First-principles data

r²SCAN run on TiHgInB (P-3m1) finished: atomic volume = 17.6 A^3/atom
r²SCAN run on NaCaBiWO6 (R3) finished: atomic volume = 13.7 A^3/atom
r²SCAN run on PbZr2O6 (Pc) finished: atomic volume = 12.2 A^3/atom
r²SCAN run on In3AlO6 (Pna21) finished: atomic volume = 12.4 A^3/atom
r²SCAN run on AuBe (P213) finished: atomic volume = 12.9 A^3/atom [measured: volume = 12.71 Å³/atom (diffraction)]
r²SCAN run on La2IrO6 (P21/c) finished: atomic volume = 14.7 A^3/atom
r²SCAN run on Mn3TiN4 (P4/mmm) finished: atomic volume = 9.4 A^3/atom
r2SCAN+rVV10 run on AgInS2 (P-4m2) finished: atomic volume = 24.2 A^3/atom [measured: AgInS2 (R-3m): volume = 19.76 Å³/atom (diffraction)]
r²SCAN run on Hf12TlGe4C6Bi (P-6) finished: atomic volume = 16.5 A^3/atom
r²SCAN run on K2PbSi3O9 (P63/m) finished: atomic volume = 14.3 A^3/atom
r2SCAN+rVV10 run on Ba3O2 (I41md) finished: atomic volume = 36.4 A^3/atom
r2SCAN+rVV10 run on PbZn2O4 (P4122) finished: atomic volume = 12.1 A^3/atom